Within r2SCAN+rVV10, the (001) surface of ZrTiO4 in P21 is found to have a surface energy of 1.51 J/m^2.
OSeZr in P2₁3 was studied in HSE, where its calculated Eg equals 2.95 eV.
GeSb₂Se₄ in R3m was studied in HSE, where its calculated direct gap Eg^dir equals 0.32 eV.
Sr6V5ReO18 in P4/mmm was studied in r²SCAN, where its bulk modulus K equals 191 GPa.
Within r²SCAN, the (110) surface of Ba2Re2O9 in Pnma is found to have a surface energy of 0.37 J/m^2.
HfSn2S4 in Pnma was studied in r2SCANh, where its calculated direct gap Eg^dir equals 1.78 eV, its D_calc equals 5.27 g/cm³ and its energy above the convex hull of competing phases equals 32 meV per atom.
Within r2SCAN+rVV10, Bi₃Na₂Sn in Pmn2₁ is found to have a ratio of the second-largest to the largest principal plasma energy of 0.88, a solar absorptance of a flat surface of 34 %, a daylight transmittance at a film thickness of 10 nm of 17 %, a negative of the ratio of the real to the imaginary part of the permittivity at 1064 nm of 0.00, a R(1064 nm) of 61 % and an absolute reflectance anisotropy between polarizations at 1064 nm of 14 points.
Within HSE, HfO₈Zr₃ in P4̄3m is found to have a calculated direct gap Eg^dir of 5.82 eV.
Within r²SCAN, InBr3 in R-3m is found to have a bulk modulus K of 8 GPa.
The (0 1 0) facet of Mo₆N₄Nb in C2/m was studied in r²SCAN, where its WF equals 3.58 eV.
SrC3Br in P21/m was studied in r²SCAN, where its G-modulus equals 57 GPa and its Young modulus equals 136 GPa.
MnO₄Zn₃ in I4̄2m (temperature: 300) was studied in r2SCAN+U (remark: without scattering by spins), where its phonon thermal conductivity κph in the direction where it is highest, from the Boltzmann equation with r2SCAN+U at room temperature equals 33.90 W m⁻¹ K⁻¹, its average lattice thermal conductivity of the isotopically pure crystal at room temperature (BTE, r2SCAN+U) equals 35.64 W m⁻¹ K⁻¹, its κph,a (300 K, r2SCAN+U BTE) equals 33.90 W m⁻¹ K⁻¹, its lattice thermal conductivity along the b axis at room temperature (BTE, r2SCAN+U) equals 33.90 W m⁻¹ K⁻¹ and its lattice thermal conductivity along the c axis at room temperature (BTE, r2SCAN+U) equals 32.23 W m⁻¹ K⁻¹.
Within r2SCAN+rVV10, cubic zirconium oxide sulfide is found to have a bulk modulus K of 147 GPa.
Within r2SCAN+rVV10, GaInTe₄Tl₂ in P4/nbm is found to have a calculated Eg of 0.67 eV. When GaInTe4Tl2 (alloy, I4/mcm) is measured, the band gap is 0.85 eV (thermal gap from resistivity and Hall carrier density).
The (1 1 0) facet of Tc₄TiV in P4/mmm was studied in GGA-PBEsol, where its surface energy equals 2.99 J/m^2.
B₄O₁₂Sr₂TiZr in P1̄ (gap: HSE06, wavelength: 589, thickness: 500) was studied in r2SCAN with independent particles and HSE06's gap, at long wavelengths, where its static refractive index in the independent-particle approximation equals 1.81 and its Δn(ω→0) in the IPA equals 0.093.
CoReTb in Imma was studied in r²SCAN (remark: 4f moments left out), where its net magnetization equals 0.00 μB per atom.
FNa₃Te in Pm3̄m was studied in r²SCAN, where its D_calc equals 3.52 g/cm³ and its cohesive energy of the solid equals 3.13 eV/atom.
Sr3LaSi8 in P-4m2 (spin-orbit: if heavy) was studied in r²SCAN, where its Allen-Dynes logarithmic average frequency ωln (r2SCAN, any SOC correction included) equals 21.4 meV, its clean-limit λL (r2SCAN, SOC-corrected where applicable) equals 71 nm, its coherence length ξ of the defect-free superconductor from r2SCAN, with any correction for spin-orbit interaction equals 1102 nm and its λ⟨ω²⟩ (r2SCAN, with any SOC correction) equals 300 meV².
AgLaO₆TeZn in P2₁ was studied in r²SCAN, where its ΔEf equals -1.79 eV/atom.
CoO₄RhZn in P4₁22 was studied in DD-r2SCANH with spin-orbit coupling, where its excess of the smallest direct bandgap over the fundamental bandgap at the DD-r2SCANH level equals 0.00 eV.
CoZn in Pmma was studied in r²SCAN, where its calculated Eg equals 0.00 eV.
Within GGA-PBEsol, InSe₆Ta₃ in P6̄2m is found to have a D_calc of 7.64 g/cm³, an energy above the convex hull of competing phases of -6 meV per atom and a density of states at the Fermi level of 0.52 per eV per atom.
Within r²SCAN, Ag₂AlGaTe₄ in I4̄2m is found to have a net magnetization of 0.00 μB per atom.
Pd6AuSb in Fm-3m was studied in r²SCAN, where its net magnetization equals 0.00 μB per atom.
Al₂C₂Tb in P3̄m1 was studied in r²SCAN, where its spectral width of the transparent region above the lowest plasmon frequency equals 0.04 eV, its width of the hyperbolic energy window equals 1.44 eV, its chroma √(a*² + b*²) equals 5, its perceptual lightness L* equals 57, its red–green coordinate a* equals 3 and its color coordinate b* equals 4.
C₂Hf₃N in P3̄m1 (spin-orbit: if heavy) was studied in Ziman's formula (on r2SCAN's electron-phonon coupling, with PBEsol's spin-orbit correction), where its d ln ρe-ph/dT at room temperature (r2SCAN, SOC-corrected where applicable) equals 0.480 % per K.
Within r²SCAN, Bi₂O₇Y₂ in P2₁ (remark: without LO-TO splitting) is found to have a top zone-centre optical mode of 669 cm⁻¹.
Within PBEsol, Reuss's bound at 300 K, As₄Ca₄FNa₅O₁₆ in I4̄ is found to have a Reuss lower bound on the bulk modulus at room temperature from GGA-PBEsol of 61.1 GPa.
The (011̄8) facet of N₄TiZr₃ in R3̄m was studied in r²SCAN, where its WF equals 2.25 eV.
Te7Se2 in P2/c was studied in r²SCAN, where its ΔEf equals 0.03 eV/atom.
Within isotropic Eliashberg theory in r2SCAN, SnP in I4mm is found to have a Tc (iso. Eliashberg, r2SCAN) of 0.2 K. As measured, SnP (Fm-3m) has a superconducting temperature of 2.8 K.